Simulation summary

| compound | symmetry | system | theory | remark | result | experiment |
|---|---|---|---|---|---|---|
| strontium tantalum niobium carbide SrTaNb₂C₆ | Cm | -3.6% biaxial strain in the (010) plane, other dimensions held | PET-MAD-S 1.6 (machine-learned potential) | - | E(ε) − E(0) 41.40 meV/atom; average in-plane stress (tensile positive) -15.96 GPa | - |
| SiO₂ | P2₁2₁2₁ | - | BKS (force field) | - | V/N 13.2 Å3/atom | volume 15.57 Å³/atom (diffraction) |
| ScMg2Se3F | P-6m2 | +3% biaxial strain in the (0001) plane | DFT (PBE) | - | E(ε) − E(0) 16.29 meV/atom; average in-plane stress (tensile positive) 4.508 GPa | - |
| ordered Hf₀.₅Zr₀.₅O₂ | Pc | - | GW (G0W0@PBE) | - | theoretical minimum direct band gap 5.420 eV | - |
| Hf₅CN₄ | R-3m | -1.5% biaxial strain in the (0001) plane | MACE-MPA-0 (machine-learned potential) | - | E(ε) − E(0) 8.455 meV/atom; average in-plane stress (tensile positive) -7.790 GPa | - |
| bismuth tantalum oxide BiTaO₄ | I4₁/amd | -2% uniaxial strain along [001] | DFT (PBEsol) | - | E(ε) − E(0) 3.940 meV/atom; uniaxial stress σ (positive in tension) -3.988 GPa | - |
| Ca-Fe-In-Al compound CaFe₂In₃Al₆ | P6/mmm | - | DFT (PBE) | - | V/N 20.3 Å3/atom | - |
| NbWS₂Te₂ | P-6m2 | +0.75% shear strain between [11-20] and [0001] | r2SCAN+rVV10 | - | density of states within about 0.2 eV of the Fermi energy 0.774 states/eV per atom; E(ε) − E(0) 0.067 meV/atom; shear stress 0.117 GPa | - |
| Hf2GeSiO8 | Cmmm | - | DFT-LDA | - | reciprocal of the direction-averaged inverse hole effective mass 1.717 m_e | - |
| Fe-Co-Ni compound FeCo₂Ni | P4/mmm | - | DFT-LDA | without LO-TO splitting | highest phonon wavenumber at q = 0 (without LO–TO splitting) 296 cm^-1 | - |
| SMoO6 | P4/mbm | - | HSEsol | - | theoretical minimum direct band gap 0.801 eV | - |
| cubic perovskite PbSnO₃ | - | - | GW (G0W0@PBEsol) | - | theoretical minimum direct band gap 3.223 eV | PbSnO3 (Fd-3m): band gap 2.8 eV (powder, UV-vis diffuse reflectance) |
| Li₁₆Ta₂N₈O | R-3 | - | DFT (PBEsol) | - | E_f -1.00 eV/atom | - |
| InGaTe3 | C2/m | - | r2SCAN meta-GGA | - | E_f -0.25 eV/atom | - |
| ordered Cs₀.₅Na₀.₅NbO₃ | P4/mmm | - | r2SCAN meta-GGA | doubtful | electron effective mass 0.42 m_e | - |
| In₂NP | P-4m2 | - | r2SCAN meta-GGA | without LO-TO splitting | highest phonon wavenumber at q = 0 (without LO–TO splitting) 438 cm^-1 | - |